crystal	space group	system	method	remark	result	observed
WMoS3Se	P3m1	-	r2SCAN+rVV10	-	calculated bandgap energy 0.8 eV	-
Mg4As2S	P4/mmm	-	PET-OMat-S (machine-learned potential)	-	average volume per atom 22 Å^3/atom	-
sodium ferrate	Cmcm	-1.6% biaxial strain parallel to (001)	DFT-HSE06	-	magnetic moment per atom 0.3 μB per atom	-
CrMnTe2	R3m	-	DFT-PBE	doubtful: the average over energy may be far from the value at the Fermi level itself, and can even change the other way	spin polarization near EF 83.76 %	-
zinc metasilicate	C2/m	-2.4% biaxial strain parallel to (010), zero out-of-plane strain	vdW-DF2	-	E(ε) − E(0) 15.89 meV per atom; average in-plane stress (tensile positive) -10.56 GPa	-
2H-silicon carbide	P6_3mc	-1% biaxial strain parallel to (0001)	DFT-PBEsol	-	E(ε) − E(0) 4.020 meV per atom; average in-plane stress (tensile positive) -6.270 GPa	-
MnP-type CrP	Pnma	-	DFT-r2SCAN	-	electronic density of states near the Fermi level (within about 0.2 eV) 0.737 states/eV per atom	-
BaSrLaRuO6	R3	-1.5% biaxial strain parallel to (0001)	HSE06@PBE	-	highest spin moment of any atom 2.007 Bohr magnetons	-
HgInAlTe4	I-4	-	PBE+D3	doubtful: it includes the strain energy of another functional's geometry	enthalpy of formation -0.4 eV atom⁻¹	-
gallium niobate	P-4m2	-	DFT-PBEsol	-	density ρ 6.173 g/cm³; mean nearest-neighbor separation 1.925 Å; cell parameter a 3.407 Å; lattice constant c 5.251 Å; average of the 4 shortest interatomic distances from the Ga site 1.945 Å	-
Ti-W-Al compound TiWAl	P-6m2	-	PET-OMat-S (machine-learned potential)	-	elastic tensor component C11 316.4 GPa; elastic tensor component C12 103.9 GPa; elastic tensor component C13 81.55 GPa; elastic tensor component C33 372.5 GPa; elastic tensor component C44 -7.08 GPa	-
hafnium germanate	Cmmm	+3% biaxial strain parallel to (001), zero out-of-plane strain	DFT (LDA)	-	E(ε) − E(0) 28.17 meV per atom; average in-plane stress (tensile positive) 13.41 GPa	-
GeTi2C2Sn	P3m1	-	DFT-PBE	-	enthalpy of formation 0.2 eV atom⁻¹	-
zirconium tin selenide ZrSnSe4	-	2D sheet, in the TiSnSe4 lattice	DFT (LDA)	-	electronic density of states near the Fermi level (within about 0.2 eV) 0.185 states/eV per atom	-
yttrium scandium aluminum nitride YSc2AlN4	Cccm	-	DFT-r2SCAN	doubtful	average electron effective mass 0.29 m_e	-
aluminum nitride	F-43m	-	DFT-PBE	-	static relative permittivity 9	AlN (F-43m): static permittivity 8.07 (film, from the ellipsometric dielectric function)
Eu-Mg-Bi compound EuMg2Bi2	P-3m1	+2.4% biaxial strain parallel to (0001)	DFT (LDA)	-	electronic density of states near the Fermi level (within about 0.2 eV) 0.828 states/eV per atom; spin polarization near EF 96.34 %; highest spin moment of any atom 6.822 Bohr magnetons	-
Cr6C5	C2/m	-	PET-OMat-S (machine-learned potential)	-	enthalpy of formation -0.1 eV atom⁻¹	-
K6Si2O7	P2_1/c	uniaxial [010] strain of +2.4%, laterally clamped	mBJ	-	calculated lowest direct bandgap 6.682 eV	-
cubic BaSnO3	Pm-3m	+2.4% biaxial strain in the (110) plane, other dimensions held	PET-OMAD-S (machine-learned potential)	-	E(ε) − E(0) 16.49 meV per atom; average in-plane stress (tensile positive) 7.368 GPa	-
calcium carbonate	R3m	-	DFT-PBE	without LO-TO splitting	highest Γ-point phonon frequency 1414 1/cm	CaCO3 (Pnma): highest zone-centre phonon 1575 cm⁻¹ (298 K, Raman spectroscopy)
Co3Pt2Cu3	P-4m2	+2.25% uniaxial strain along [001], other dimensions held	DFT-PBEsol	-	mean nearest-neighbor separation 2.571 Å; shortest Pt–X distance (X in the first shell) 2.567 Å; longest Pt bond length in the first coordination shell 2.638 Å	-
Na3AsS4	P-421c	on the lattice of Na3AsSe4	DFT-PBEsol	-	orientationally averaged effective hole mass (harmonic average) 1.234 m_e	-
scandium indium hafnium nitride Sc2InHf2N5	R-3m	uniaxial [11-20] strain of -1%	DFT-PBE	-	average volume per atom 13 Å^3/atom	-
cubic perovskite strontium stannate	-	-	revTPSS	-	average electron effective mass 0.18 m_e	-
W5B2Si	I4/mcm	-	DFT-r2SCAN	-	calculated bandgap energy 0.0 eV	band gap 0 eV (Mo5SiB2 type (T2), a metal, no gap)
silver copper mercury iodide AgCuHgI4	P222	+2.4% biaxial strain parallel to (100)	SevenNet-l3i5 (machine-learned potential)	-	E(ε) − E(0) 1.861 meV per atom; average in-plane stress (tensile positive) 0.328 GPa	-
LuAlSi2O7	C2/c	-	DFT-PBEsol	-	average volume per atom 11 Å^3/atom	-
PbO	-	sheet, +1.5% biaxial strain in its plane	WC	without LO-TO splitting	highest Γ-point phonon frequency 466 1/cm	-
CuAu-I ordered InGaAs2	-	at 1.5 gigapascals	DFT-HSE06	-	calculated bandgap energy 0.9 eV	Ga0.5In0.5As (alloy, F-43m): band gap 0.72 eV (polycrystal, 300 K, direct, n = 5e16 to 2.5e18 cm-3, photoconductivity)
titanium vanadium oxide TiVO4	I-4m2	-2.4% biaxial strain parallel to (110)	PET-OMat-S (machine-learned potential)	-	E(ε) − E(0) 8.622 meV per atom; average in-plane stress (tensile positive) -5.067 GPa	-
GeSi2N4	Imma	-	DFT-r2SCAN	-	average volume per atom 9 Å^3/atom	-